DFT results

Q: What does PW91 give for Ga₂AlN₃ in No. 36?
A: The computed widest gap near the Fermi level is 2.711 eV and the computed gap between filled and empty levels is 2.711 eV.
In the lab, Ga2AlN3 (alloy, P63mc) shows a band gap of 4.09 eV (film, photoluminescence peak).

Task: estimate the DFT-LDA result for a neutral Al vacancy (site 1 of 3) in Al₃GaO₆ in No. 146 (40-atom cell).
Answer: computed widest gap near the Fermi level 4.518 eV and computed gap between filled and empty levels 0.000 eV
In the lab, Al3GaO6 (alloy, R-3c) shows a band gap of 7.88 eV (film, XPS energy-loss onset).

Q: What does PBE0@PBE give for a neutral S vacancy (site 1 of 3) in Ga8Se5S3 in P3m1 (48-atom cell) (remark: doubtful: the step to a band edge, which was taken from another method's bands, may not hold here)?
A: The computed widest gap near the Fermi level is 1.826 eV and the computed gap between filled and empty levels is 1.826 eV.

Q: What does HSEsol give for a neutral Sn vacancy (site 1 of 3) in Sn₃Ge₃N₈ in No. 6 (28-atom cell)?
A: The computed widest gap near the Fermi level is 1.268 eV, the computed gap between filled and empty levels is 1.268 eV, the net spin moment of the cell is 4 μB and the largest spin moment on one atom is 0.632 μB.

Task: estimate the DFT (PBEsol) result for a neutral O vacancy in CdO in No. 225 (32-atom cell).
Answer: computed widest gap near the Fermi level 0.274 eV and computed gap between filled and empty levels 0.274 eV
Experiment gives undoped CdO (Fm-3m) an optical gap of 2.1 eV (mostly optical values, may exceed electronic gap).

Task: estimate the DFT (PBEsol) result for Ga₄As₃P in No. 215.
Answer: computed widest gap near the Fermi level 0.745 eV and computed gap between filled and empty levels 0.745 eV
In experiments on Ga4As3P (alloy, F-43m), the band gap is 1.72 eV (film, photoluminescence).

Task: estimate the DFT (PBEsol) result for a Mg substitutional on Al (site 1 of 3) in Al₃GaN₄ in No. 6 (1 in 12).
Answer: computed widest gap near the Fermi level 3.342 eV and computed gap between filled and empty levels 0.000 eV
When Al0.75Ga0.25N (alloy, wurtzite, P63mc) is measured, the band gap is 5.25 eV (film, 300 K, deep-UV photoluminescence).

Q: What does DFT (PBEsol) give for Cd substituting for Mn (site 1 of 2) in Mn3O4 in I41/amd (1 in 12)?
A: The computed widest gap near the Fermi level is 0.267 eV and the computed gap between filled and empty levels is 0.267 eV.

Task: estimate the HSE06@PBE result for BiTlF₄ in No. 4.
Answer: computed widest gap near the Fermi level 4.771 eV and computed gap between filled and empty levels 4.771 eV

Q: What does DFT (PBEsol) give for HgCd₂S₃ in No. 44 (under -0.75% of biaxial strain in the (001) plane)?
A: The computed widest gap near the Fermi level is 0.439 eV and the computed gap between filled and empty levels is 0.439 eV.

Task: estimate the HSE06 hybrid DFT result for Ti₂Pb₄Sb₂O₁₃ in No. 44.
Answer: computed widest gap near the Fermi level 2.301 eV and computed gap between filled and empty levels 2.301 eV

Task: estimate the DFT (PBE) result for beta-Ga2O3 in C2/m.
Answer: computed widest gap near the Fermi level 1.962 eV and computed gap between filled and empty levels 1.962 eV
As measured, it has a band gap of 4.6 eV (beta, monoclinic, powder, 300 K, diffuse reflectance).